Calculated properties

Q: What does LAK on r2SCAN geometries give for an In atom (neighbours O at 2.14, 2.14, 2.16, 2.17, 2.23 and 2.28 Å; nearest metal In at 3.25 Å; 4.87 Å from the defect) at an O vacancy holding two H (charge +1; as H2; the missing O was bonded to 3 Ga; nearest metals Ga at 1.8 Å, Ga at 2.2 Å, Ga at 2.3 Å, Ga at 3.3 Å and In at 3.4 Å) in amorphous ternary oxide containing indium and gallium in a mole ratio of 1 to 1 (remark: not checked against measurements; a learned potential made the glass; it may ionize in a larger cell; the isotropic part lacks core polarization; this form is never the stable one in HSE06)?
A: The isotropic ¹¹⁵In hyperfine coupling is 195 MHz, the principal ¹¹⁵In hyperfine value (smallest in size) is 190 MHz, the principal ¹¹⁵In hyperfine value (middle in size) is 191 MHz and the principal ¹¹⁵In hyperfine value (largest in size) is 203 MHz.

Task: estimate the r2SCAN meta-GGA result for LiRuSn4 [I4/mcm].
Answer: lattice constant a 6.669 Å and lattice constant c 11.174 Å
In experiments on it, a = 6.626, c = 11.17 Å (diffraction).